DFT results

- MnCoNiGe (space group F-43m): r²SCAN magnetisation 1.44 T, spin polarisation at Fermi level 36 %; vs measured: MnCoNiGe (alloy, Fm-3m): saturation moment per atom = 1.025 μB (5 K, magnetisation isotherm to 50 kOe)
- Sc9Al3O2 (space group P-3m1): r²SCAN states at the Fermi level 0.62 per eV per atom
- TlMnAlF6 (space group Imma): r2SCAN+U energy above hull 0.0 meV/atom, density 5.07 g/cm³, formation energy with spin-orbit coupling -3.148 eV/atom
- Sr5Si4 (space group C2/m): r²SCAN shear modulus 26.4 GPa, Young's modulus 64.2 GPa, Poisson ratio 0.21, density 3.44 g/cm³, hydrostatic bulk modulus 34.9 GPa, universal anisotropy index 1.4